Simulation summary

1. Mg2Sb2S4BrCl [Cm]: LDA formation energy -1.11 eV/atom
2. ordered Ta0.5Nb0.5W [C2/m], on the lattice of TaW2Mo: r2SCAN density of states within about 0.2 eV of the Fermi level 0.705 states/eV per atom, mean Fermi velocity 6.511 10⁵ m/s, Drude plasma energy (mean over directions) 8.046 eV, resistivity times mean free path, ρλ (mean over directions) 6.481 10⁻¹⁶ Ω m²
3. Sr2AuZn [Amm2]: vdW-DF2 (remark: doubtful: it relaxed to a cell whose proportions differ from the given one's by over 8%) volume 32.8 Å³/atom
4. Si5C [P3m1]: PBEsol formation energy 0.27 eV/atom
5. Nb3Rh [Fm-3m]: BEEF-vdW formation energy -0.21 eV/atom
6. MgYCo4 [F-43m]: PBEsol+SOC density of states within about 0.2 eV of the Fermi level 1.278 states/eV per atom, largest spin moment on one atom 1.258 μB, largest orbital moment on one atom, in size 0.091 μB [measured: ordered moment = 1 μB (for Co, spontaneous magnetization per Co atom)]
7. SiC [P3m1], +3% biaxial strain in the (11-20) plane, other dimensions held: r2SCAN+D3(BJ)-ATM energy relative to the unstrained cell 33.26 meV/atom, mean in-plane stress, positive in tension 16.30 GPa
8. B3 magnesium monosulfide: r2SCAN highest zone-centre vibration of the computed cell 338.9 cm⁻¹
9. Au2AgZn4 [R-3m]: PET-MAD-S 1.6 (machine-learned potential) volume 16.7 Å³/atom
10. Si3C [Imm2], -1.5% biaxial strain in the (001) plane: r2SCAN (remark: without LO-TO splitting) highest zone-center phonon 689 cm-1
11. Nb3Mo [P4/mmm]: r2SCAN+D3(BJ)-ATM+SOC volume 17.1 Å³/atom
12. Y2ZrP3 [I4/mmm], +1% biaxial strain in the (001) plane, other dimensions held: r2SCAN+SOC density of states within about 0.2 eV of the Fermi level 0.260 states/eV per atom, energy relative to the unstrained cell 3.593 meV/atom, mean in-plane stress, positive in tension 2.652 GPa
13. Cu3Au-type VPt3, +1% uniaxial strain along [111]: r2SCAN lattice constant a 3.905 Å, density 17.75 g/cm³, mean distance to the nearest neighbour 2.749 Å, shortest distance from Pt to its first shell of neighbours 2.749 Å, longest distance from Pt to its first shell of neighbours 2.772 Å, mean transverse strain -0.252 % [measured: unstrained VPt3 (Pm-3m): a = 3.879 Å (diffraction)]
14. La2Rh4Zn5In [Cmmm]: PET-OMat-S (machine-learned potential) elastic Debye temperature 262.1 K
15. AgLiAl2Se4 [I-4]: PBEsol electron effective mass 0.18 m_e
16. Sr4SnTe5 [I4/mmm], +1.5% uniaxial strain along [001], other dimensions held: r2SCAN+SOC computed smallest direct gap 0.911 eV